Calculated properties

Compound	Space group	Case	Functional	Result	experiment
V3Os2Be2	Cmm2	-	r²SCAN	density ρ 10.70 g/cc; cohesive energy (E_coh) 5.65 eV per atom; total DOS at the Fermi energy 0.81 per eV per atom	-
CsCoFeF₆	C2/m, #12	-	r²SCAN+U	E_form -2.70 eV per atom	-
rubidium cobalt trichloride (RbCoCl₃)	Pm3̄m, #221	transition: Néel	r²SCAN+U+rVV10 fit to orders, Monte Carlo	Néel temperature T_N from a fit to the energies of magnetic orderings 210 K	RbCoCl3 (phase not stated): Néel temperature = 28 K (upper transition, to partly ordered 3D phase)
MgIr₂	Fd3̄m, #227	-	r²SCAN	maximum local magnetic moment 0.24 μ_B; magnetisation μ_0M 0.11 T; magnitude of the spin polarization at the Fermi level 5 %; min(E_non-FM) − E_FM 7 meV per magnetic atom	-
Ba₄CaPtIn₂	Fmmm, #69	-	r²SCAN	maximum local magnetic moment 0.39 μ_B; magnetisation μ_0M 0.04 T; magnitude of the spin polarization at the Fermi level 37 %; min(E_non-FM) − E_FM 13 meV per magnetic atom	-
GaSi₆P	I4̄, #82	-	r²SCAN+rVV10	E_form -0.02 eV per atom	-
HfAs2O6F2	P-3	-	r²SCAN+rVV10	atomic volume 15.1 Å³ per atom	-
C15 ZrFe2	Fd-3m	-	r²SCAN	maximum local magnetic moment 2.51 μ_B; magnetisation μ_0M 0.93 T; magnitude of the spin polarization at the Fermi level 11 %; min(E_non-FM) − E_FM 151 meV per magnetic atom	ordered moment = 2.11 μB (for Fe, leaving out a diffuse negative magnetisation, at 4.2 K, by polarised neutron diffraction, on a single crystal), saturation moment per atom = 1.03 μB (MgCu2 type)
Li₆BN₃	Pmmm, #47	-	r²SCAN	E_form -0.72 eV per atom	-
V₄O₅	I4/m, #87	-	r²SCAN	density ρ 5.26 g/cc; energy relative to competing phases 1 meV atom⁻¹; cohesive energy (E_coh) 6.15 eV per atom	-
P4S3Cl2	P21/m	-	r²SCAN+D4	E_form -0.29 eV per atom	-
potassium hexafluorochromate(IV) (K₂CrF₆)	I4/mmm, #139	-	r²SCAN+rVV10	density ρ 3.12 g/cc; energy relative to competing phases 21 meV atom⁻¹; cohesive energy (E_coh) 4.26 eV per atom	-
Sr₂Bi₅O₈Cl₃	P4mm, #99	-	r²SCAN+rVV10	atomic volume 18.5 Å³ per atom	-
Ba₂P₂PoS₅	P1̄, #2	-	r²SCAN+rVV10	atomic volume 27.4 Å³ per atom	-
pseudo-hollandite TlCr₅Se₈	-	-	r²SCAN	net spin moment 1.07 μ_B/atom	-
LaCo₂	P6/mmm, #191	-	r²SCAN	E_form 0.01 eV per atom	-
KCaP	P6₃/mmc, #194	-	r²SCAN	net spin moment 0.00 μ_B/atom	-
CaSn₃I₈	R3̄m, #166	-	r²SCAN+rVV10	E_form -0.85 eV per atom	-
RbNbTe₃	Pnna, #52	-	r²SCAN+rVV10	density ρ 5.50 g/cc; cohesive energy (E_coh) 3.76 eV per atom; total DOS at the Fermi energy 0.24 per eV per atom	-
Na₅Co₂F₁₂	P1, #1	-	r²SCAN+U	density ρ 3.18 g/cc; energy relative to competing phases 15 meV atom⁻¹	-
YZnPSe	P6₃mc, #186	-	HSE06	theoretical E_gap 1.53 eV	-
LaScSbF	I4/mmm, #139	-	r²SCAN+rVV10	E_form -2.22 eV per atom	-
Co3(PO4)2(OH)2	P-1	element: Co	PBEsol+U+V (U and V by linear response)	largest magnetic moment on any atom calculated with PBEsol+U+V 3.04 μ_B	-
Ba₂TiMoO₆	I4/mmm, #139	-	r²SCAN+U	atomic volume 13.2 Å³ per atom	-
CaLa₃V₄O₁₂	Pm, #6	-	r²SCAN	maximum local magnetic moment 1.29 μ_B; magnetisation μ_0M 0.00 T; magnitude of the spin polarization at the Fermi level 0.0 %; min(E_non-FM) − E_FM -21 meV per magnetic atom	-
Re₂NiIr₃	P6̄2m, #189	-	r²SCAN	density ρ 20.34 g/cc; cohesive energy (E_coh) 6.99 eV per atom; total DOS at the Fermi energy 0.86 per eV per atom	-
Mg₇Mn₂O₉	P3̄1m, #162	-	r²SCAN+U	E_form -2.79 eV per atom	-
LuHf₂TaO₈	P1, #1	-	r²SCAN	atomic volume 11.6 Å³ per atom	-
NbPt₂	I4/mmm, #139	-	r²SCAN	atomic volume 16.2 Å³ per atom	NbPt2 (Immm): volume = 15.60 Å³/atom (diffraction)
Sc₂Fe	P1̄, #2	-	r²SCAN	atomic volume 19.8 Å³ per atom	-
CaMg5P4	P-3m1	-	HSE06	theoretical E_g (direct) 2.79 eV	-
Cs₂AgPdCl₅	P4/mmm, #123	-	r²SCAN	density ρ 4.04 g/cc; energy relative to competing phases -13 meV atom⁻¹; cohesive energy (E_coh) 3.09 eV per atom	-